Calculated properties

| Crystal | Symmetry | Case | Functional | Remark | Result | expt. |
|---|---|---|---|---|---|---|
| scheelite-type lutetium orthoarsenate | - | - | r2SCAN | without LO-TO splitting | highest phonon wavenumber at q = 0 (without LO–TO splitting) 824 cm^-1 | LuAsO4 (I41/amd): highest zone-centre phonon = 905 cm⁻¹ (polarised Raman) |
| monoclinic AlGa3Se2S2 | Pm | - | r2SCAN | - | calculated band gap 1.71 eV | - |
| monoclinic KCP | Cc | - | LAK | - | average electron effective mass 0.92 m_0 | - |
| tetragonal titanium disulphide | P42/mnm | - | PBEsol | - | DOS within ~0.2 eV of E_F 0.137 states/eV per atom | - |
| Ba2Pt2RhAuB4 | C222 | - | PET-OMat-S (machine-learned potential) | without LO-TO splitting | highest phonon wavenumber at q = 0 (without LO–TO splitting) 637 cm^-1 | - |
| CaMgPd2Ge2 | P-3m1 | - | PET-OMAD-S (machine-learned potential) | - | ΔH_f -0.72 eV/atom | - |
| rhombohedral CaLa2TiO6 | R3 | - | PBEsol | - | mean atomic volume 13.5 Å³/atom | - |
| trigonal Zr3Nb2MoN6 | P3m1 | - | AM05 | - | DOS within ~0.4 eV of E_F 0.397 states/eV per atom | - |
| monoclinic YLuO4 | C2/m | - | r2SCAN+D3(BJ)-ATM | - | calculated band gap 4.41 eV | - |
| orthorhombic Ta6VCr2Co3 | Immm | - | r2SCAN+rVV10 | doubtful | ΔH_f -0.07 eV/atom | - |
| zircon-type BTaO4 | - | - | r2SCAN | - | calculated band gap 4.04 eV | - |
| tetragonal AuBiO4 | I-4 | - | PBEsol | - | average electron effective mass 0.50 m_0 | - |
| tetragonal LaAgSi | I41md | +2.4% (001) biaxial strain | PET-MAD-S 1.6 (machine-learned potential) | - | mean atomic volume 24.4 Å³/atom | - |
| monoclinic Si2Se3O | C2 | - | PET-MAD-S 1.6 (machine-learned potential) | - | mean atomic volume 23.9 Å³/atom | - |
| monoclinic ditin trioxide | C2/m | +1% (001) biaxial strain | MACE-MPA-0+D3(BJ) (machine-learned potential) | - | mean atomic volume 15.2 Å³/atom | - |
| monoclinic VO4 | C2/c | - | GW (G0W0@HSE06) | - | calculated band gap 3.43 eV | - |
| Sc2AgGa3 | P3m1 | - | PET-OMat-S (machine-learned potential) | - | C44 56.86 GPa; Poisson's ratio (Voigt–Reuss–Hill average) 0.244; longitudinal sound velocity v_l (polycrystalline) 4.929 km s⁻¹; polycrystalline transverse sound velocity 2.868 km s⁻¹; Debye temperature Θ_D from the average sound velocity 356.5 K | - |
| rhombohedral NaYSSe | R3m | - | PBEsol | without LO-TO splitting | highest phonon wavenumber at q = 0 (without LO–TO splitting) 258 cm^-1 | - |
| Mg6TiO8 | Fm-3m | +1.5% uniaxial strain along [001], other dimensions held | PBEsol | - | lowest zone-center optical phonon frequency (negative if imaginary) 181.6 cm^-1 | - |
| rhombohedral CaNi4O8 | R-3m | +1% (0001) biaxial strain | PBEsol | - | mean atomic volume 11.8 Å³/atom | - |
| B1 aluminium nitride | - | under an applied pressure of 10 GPa | r2SCANh | doubtful: the step to a band edge, which was taken from another method's bands, may not hold here | calculated band gap 6.66 eV | AlN (hexagonal) at ambient pressure: band gap = 6.2 eV (300 K, direct) |
| trigonal SnGeSiO6 | P312 | -4.5% biaxial strain parallel to (0001), zero out-of-plane strain | r2SCAN | - | lowest zone-center optical phonon frequency (negative if imaginary) 222.6 cm^-1; direction-averaged optical dielectric constant 3.581; long-wavelength index of refraction (isotropic average) 1.892; birefringence n_∥ − n_⊥ relative to the optic axis -0.006 | - |
| tetragonal ZrCoGa5 | P4/mmm | - | r2SCAN | - | ΔH_f -0.42 eV/atom | - |
| RbK3Br4F4 | Amm2 | - | r2SCAN | - | hole effective mass (harmonic mean over directions) 1.835 m_0; highest zone-center phonon frequency of the computed cell 299.0 cm^-1; formation energy referenced to the I4/mmm phases of KBrF and RbBrF 4.171 meV per atom | - |